Computed values

* GaP: DFT-PBE Hill-averaged shear modulus G<sub>H</sub> 51.30 GPa, Hill-averaged Young's modulus 125.7 GPa, elastic stiffness constant C<sub>11</sub> 124.8 GPa, elastic stiffness constant C<sub>12</sub> 52.06 GPa, elastic stiffness constant C<sub>44</sub> 64.57 GPa [experiment: shear modulus = 56.5 GPa, Young's modulus = 140 GPa, C11 = 141.2 GPa (zincblende, single crystal, 300 K, n-type, 1-8e16 cm-3), C12 = 62.53 GPa (single crystal, 300 K), C44 = 70.33 GPa (single crystal, 300 K)]
* RbW<sub>2</sub>O<sub>6</sub> (Fm-3m), -3% biaxial strain in the (001) plane: DFT-PBEsol cell volume per atom 12.3 Å³ per atom
* PMnO3 (P4mm): rev-vdW-DF2 (remark: not the ground state) cell volume per atom 11.6 Å³ per atom
* PbBr<sub>2</sub> (R-3m): r²SCAN+rVV10 softest optical mode frequency at q = 0 (negative if unstable) 65.10 1/cm
* Cr<sub>5</sub>FeSe<sub>3</sub>Te<sub>3</sub> (P3m1), -1% biaxial strain in the (0001) plane: DFT-PBEsol N(E) within ~0.4 eV of E<sub>F</sub> 0.745 states/eV per atom, degree of spin polarisation around E<sub>F</sub> 19.71 %, largest on-site spin moment 3.167 Bohr magnetons, energy difference ΔE with respect to the unstrained lattice 1.443 meV atom⁻¹, mean in-plane stress σ<sub>∥</sub> (positive = tensile) -1.158 GPa
* PtAg2Ir3 (P4mm): DFT-PBE (remark: doubtful: it includes the strain energy of another functional's geometry) formation energy from the elements 0.12 eV atom⁻¹
* Zr<sub>2</sub>Sn<sub>2</sub>SSe<sub>7</sub>, freestanding sheet: DFT-PBEsol E<sub>vac</sub> − E<sub>F</sub> 5.86 eV
* Na<sub>2</sub>CoSnO<sub>4</sub> (C2/m), -2% biaxial strain in the (001) plane: DFT-r2SCAN (remark: doubtful) CBM effective mass 0.76 m₀
* CoPtPd<sub>2</sub>Si<sub>4</sub> (Pm), +1% uniaxial strain along [010]: MACE-MPA-0 (machine-learned potential) cell volume per atom 14.2 Å³ per atom
* AuScTe<sub>2</sub> (P-6m2), at 2 GPa: DFT (LDA) lattice constant a 4.540 angstrom, c 20.04 angstrom, density 6.920 g cm⁻³, mean nearest-neighbor separation 2.666 angstrom, first-shell ⟨d⟩ at the Sc site 2.716 angstrom
* L10 FePt, +1.6% biaxial strain in the (001) plane, other dimensions held: DFT-PBE N(E) within ~0.2 eV of E<sub>F</sub> 0.714 states/eV per atom, average electron speed at the Fermi level 4.629 10⁵ m/s, degree of spin polarisation around E<sub>F</sub> -47.28 %, largest on-site spin moment 3.010 Bohr magnetons, energy difference ΔE with respect to the unstrained lattice 9.417 meV atom⁻¹, mean in-plane stress σ<sub>∥</sub> (positive = tensile) 6.324 GPa [experiment: FePt (P4/mmm): ordered moment = 2.8 μB (for Fe, by neutron diffraction, on a bulk sample)]
* CdGeP<sub>2</sub> (I-42d), on the lattice of CdGeAs2: DFT-r2SCAN mean nearest-neighbor separation 2.487 angstrom, mean bond length between the P site and its 4 nearest neighbours 2.551 angstrom
* Pt<sub>4</sub>GeSi<sub>3</sub> (Pmc2<sub>1</sub>), +2% uniaxial strain along [010], other dimensions held: DFT-PBE (remark: doubtful: the average over energy may be far from the value at the Fermi level itself, and can even change the other way) N(E) within ~0.4 eV of E<sub>F</sub> 0.279 states/eV per atom
* In<sub>2</sub>SeS, freestanding sheet: DFT-PBE average in-plane Young's modulus of the sheet 48.74 N/m
* MoTiSe<sub>3</sub>Te, freestanding sheet: DFT-PBEsol formation energy from the elements -0.67 eV atom⁻¹
* BaSrTa<sub>2</sub>O<sub>6</sub> (Amm2): DFT-r2SCAN (remark: doubtful) density of states at the Fermi level 0.251 states/eV per atom